Simulation summary

Na2Li2TiS2O2 in C2/m, P = 16 GPa | mBJ | onset of strong absorption (10 per μm) 2.144 eV | reflectance at 589 nm 23.72 % | refractive index at 589 nm 2.836 | extinction coefficient at 589 nm 0.397 | refractive index at 193 nm 1.969 | extinction coefficient at 193 nm 0.953
Ti3Pd5 in P4/mmm, at 15 GPa | r2SCAN | density of states within about 0.2 eV of the Fermi level 0.588 states/eV per atom
C4H7N3Se2 in P2_1/c | rVV10 (remark: doubtful: the cells may differ in a second way, such as a distortion that only some of them made, so their differences needn't come from the stated change) | hole mass (harmonic mean over directions) 0.875 m_e
orthorhombic potassium metaaluminate, -1.6% equibiaxial strain in (001) | LDA | mean electron effective mass 0.44 m_e
HfWO5 in C2/m, Cm order with 86% unlike pairs | PBEsol (remark: doubtful) | hole mass (harmonic mean over directions) 2.216 m_e
MgBi2O6 in P4_2/mnm, +2% equibiaxial strain in (001) | r2SCAN+rVV10 | volume 13.0 Å³/atom
ordered Sn0.2Si0.8 in I4_1/amd | LDA | elastic Debye temperature 463.9 K
MgZnO2 in P3m1, -3% uniaxial strain along [11-20] | LDA+U | energy relative to the unstrained cell 4.605 meV/atom | uniaxial stress, positive in tension -4.284 GPa
CsEuTe2 in P63/mmc | PET-OMat-S (machine-learned potential) | volume 43.0 Å³/atom
ZrRuFeSn in F-43m | WC (remark: doubtful: it includes the strain energy of another functional's geometry) | formation energy -0.38 eV/atom
Ba2Se3 in P-1 | r2SCAN | formation energy -1.87 eV/atom
Ni6ZnGe in P-6m2 | MACE-MPA-0 (machine-learned potential) (remark: without LO-TO splitting) | highest zone-center phonon frequency 269 cm-1
K2CdGeSe3S in P2 | r2SCAN (remark: doubtful) | hole mass (harmonic mean over directions) 1.024 m_e
LaLuO3 (lanthanum lutetium oxide) in P3m1 | r2SCAN | mean electron effective mass 1.16 m_e
SnZrO3 in Amm2 | r2SCAN | lowest optical phonon at the zone centre (negative if imaginary) -154.5 cm⁻¹ | onset of strong absorption (10 per μm) 3.497 eV | reflectance at 589 nm 18.68 % | refractive index at 589 nm 2.522 | extinction coefficient at 589 nm 0.000 | refractive index at 193 nm 2.551
C8H4N2S2 in P2_1/c | r2SCAN+D3(BJ) | hole mass (harmonic mean over directions) 2.678 m_e
MgBH5 in C2/c | HSE06 | density 1.069 g/cm³ | mean distance to the nearest neighbour 1.385 Å | lattice constant a 6.404 Å | lattice constant b 6.926 Å | lattice constant c 6.435 Å | β of the conventional cell 119.1 °
Cs2KYBr6 in Fm-3m | PET-OMAD-S+D3(BJ) (machine-learned potential) | volume 37.4 Å³/atom
B2NAs in P3m1 | r2SCAN (remark: doubtful: it includes the strain energy of another functional's geometry) | formation energy 0.31 eV/atom
C6H4BrNO in P2_1 | r2SCAN+D3(BJ)-ATM | volume 12.0 Å³/atom; vs experiment: volume = 11.84 Å³/atom (100 K, diffraction)
LuWN3 in R3c | DD-RSH-CAM | calculated band gap 2.35 eV
CO2 (carbon dioxide) in Pbcn | LDA | volume 12.3 Å³/atom; vs experiment: CO2 (Pa-3): volume = 14.82 Å³/atom (150 K, diffraction)
InAl3BN5 in Cm | WC | calculated smallest direct gap 2.390 eV
Hf4CO in I4_1md | PBEsol | density of states within about 0.4 eV of the Fermi level 0.413 states/eV per atom
LiRuO3 in R-3 | SevenNet-l3i5 (machine-learned potential) | lowest optical phonon at the zone centre (negative if imaginary) 98.08 cm⁻¹
CAsF5N2OSe2 in P21/c | HISS | calculated band gap 3.52 eV
GeTiO3 in P4mm | PBEsol | median energy of the optical transitions 6.001 eV
LaNiRuSn2 in P4/nmm | PET-OMat-S (machine-learned potential) | bulk modulus 98 GPa
Mg2Sc2S3Te2 in P-3m1, on the lattice of Mg2Al2S3Te2 | HSE12 | calculated band gap 2.32 eV
Ba2Sc2O5 in C2/m, constrained to the Sr2Sc2O5 lattice | HSE06+BSE | binding energy of the lowest direct exciton 0.574 eV | energy of the lowest bright exciton 4.461 eV | refractive index at 589 nm with excitons 2.064
Sr4CaCu in P4/mmm | r2SCAN | shear modulus (Hill average) 7.65 GPa | Young's modulus (Hill average) 19.86 GPa | elastic constant C11 36.69 GPa | elastic constant C12 1.01 GPa | elastic constant C13 11.63 GPa | elastic constant C33 25.94 GPa
Bi3O4I in P4/mmm | vdW-DF3-opt2 | bulk modulus 66 GPa